compound & space group & case & observed & theory & remark & result \\
\hline
MgPd$_{2}$In$_{3}$ & P6/mmm & - & - & HSEsol & - & calculated band gap 0.00 eV \\
ordered AlAs$_{0.5}$Sb$_{0.5}$ & I-42d & -1.2% equibiaxial strain in (001) & - & r²SCAN & - & volume 25.7 Å³ per atom \\
delta-Ni$_{2}$Al$_{3}$ & - & - & density 4.9 g/cm³, a = 4.036, c = 4.9 Å & r²SCAN & - & ρ 4.873 g/cm^3; mean nearest-neighbor separation 2.421 Å; unit-cell parameter a 4.001 Å; unit cell dimension c 4.874 Å; average of the 11 shortest interatomic distances from the Ni site 2.529 Å \\
Cu$_{5}$Si & P-62m & - & - & PET-MAD-S 1.6 (machine-learned potential) & - & Voigt–Reuss–Hill shear modulus 62.89 GPa; E$_{VRH}$ 165.1 GPa; C$_{11}$ 230.2 GPa; C$_{12}$ 119.9 GPa; C$_{13}$ 87.51 GPa; C$_{33}$ 272.4 GPa \\
Sn$_{2}$Cu & I4/mcm & - & - & r²SCAN & - & ρ 7.997 g/cm^3; mean nearest-neighbor separation 2.836 Å; unit-cell parameter a 6.706 Å; unit cell dimension c 5.558 Å; average distance d$_{avg}$ from Sn to the 15 nearest atoms 3.292 Å \\
quartz (SiO$_{2}$) & P3$_{2}$21 & [1-100], [0001] shear strain component = +4.5% & unstrained SiO2 (P3221): highest zone-centre phonon 1157 cm⁻¹ (1.5 K, infrared reflectivity fit) & HSE06 & without LO-TO splitting & highest-frequency Γ mode without LO–TO splitting 1201 cm⁻¹ \\
NbPt & P2/m & at the lattice parameters of NbCu & - & PBEsol & without LO-TO splitting & highest-frequency Γ mode without LO–TO splitting 285 cm⁻¹ \\
Li2CaOTe & P4/mmm & on the lattice of Li2CaOSe & - & HSE06 & - & calculated band gap 2.40 eV \\
TaIrCu4 & F-43m & - & - & r²SCAN & - & DOS near E$_{F}$ (about ±0.2 eV) 0.204 states/eV per atom \\
NaRbSe & P4/nmm & - & - & PET-OMat-S (machine-learned potential) & - & min. optical phonon freq. at Γ (imag. as negative) -81.75 cm⁻¹ \\
CrB-type YSi & - & +1.5% equibiaxial strain in (100) & - & MACE-MPA-0 (machine-learned potential) & - & E$_{strain}$ 4.691 meV/atom; average in-plane normal stress (+ tensile, − compressive) 2.265 GPa \\
Na$_{2}$MgCl$_{4}$ & Cmmm & - & - & PBEsol & - & calculated band gap 5.17 eV \\
YP$_{5}$ & P2$_{1}$/m & under uniaxial strain of +0.8% in the [010] direction & - & r²SCAN+D3(BJ)-ATM & - & calculated minimum direct band gap 0.956 eV \\
Zn$_{2}$SiO$_{4}$ & I-42m & - & - & PET-OMat-S (machine-learned potential) & - & min. optical phonon freq. at Γ (imag. as negative) 135.6 cm⁻¹; Tr(κ$_{L}$)/3 at 300 K 19.84 W m⁻¹ K⁻¹; lattice thermal conductivity κ$_{⊥}$ (normal to c) at 300 K 18.66 W m⁻¹ K⁻¹; c-axis phonon thermal conductivity κ$_{ph}$ at T = 300 K 22.21 W m⁻¹ K⁻¹; mean phonon thermal conductivity κ$_{ph}$ at 300 K, excluding phonon-isotope scattering 20.78 W m⁻¹ K⁻¹ \\
SnPt$_{3}$S$_{8}$ & P-3m1 & - & - & r²SCAN+D3(BJ) & - & formation energy from the elements -0.54 eV/atom \\
NbCdI$_{4}$ & C2/m & - & - & optB88-vdW & - & calculated band gap 0.00 eV \\
ScPtPdIn & F-43m & under biaxial strain of -3.6% in the (111) plane, other dimensions fixed & - & PBEsol & - & min. optical phonon freq. at Γ (imag. as negative) 97.75 cm⁻¹ \\
Ru3CuAl2 & P3m1 & on the lattice of Ag3CuAl2 & - & HSE06 & - & calculated band gap 0.00 eV \\
CdSnSe$_{2}$ & P4/mmm & - & - & PBEsol & - & min. optical phonon freq. at Γ (imag. as negative) 40.06 cm⁻¹ \\
Mn$_{3}$Pt & P6$_{3}$/mmc & at the lattice parameters of Mn$_{3}$Pb & unstrained Mn3Pt (phase not stated): ordered moment 3 μB (for Mn, triangular structure, neutron diffraction) & rev-vdW-DF2 & - & DOS near E$_{F}$ (about ±0.2 eV) 0.938 states/eV per atom; spin polarization near the Fermi level -62.93 %; max. atomic spin moment m$_{s}$ 3.853 Bohr magnetons \\
In3AlAs4 & I-42m & - & - & r²SCAN & - & calculated band gap 0.67 eV \\
Fr$_{2}$ZnF$_{5}$ & P4/mmm & under uniaxial strain of +2% in the [110] direction & - & r²SCAN & - & volume 22.9 Å³ per atom \\
CsYHgBr$_{6}$ & P312 & - & - & PET-OMAD-S+D3(BJ) (machine-learned potential) & doubtful: it relaxed to a cell whose proportions differ from the given one's by over 8% & bulk modulus K 15 GPa \\
ordered Mg$_{2}$Ta$_{0.5}$Nb$_{0.5}$N$_{3}$ & Cm & +1.6% equibiaxial strain in (100) & - & HSE06 & - & calculated minimum direct band gap 4.011 eV \\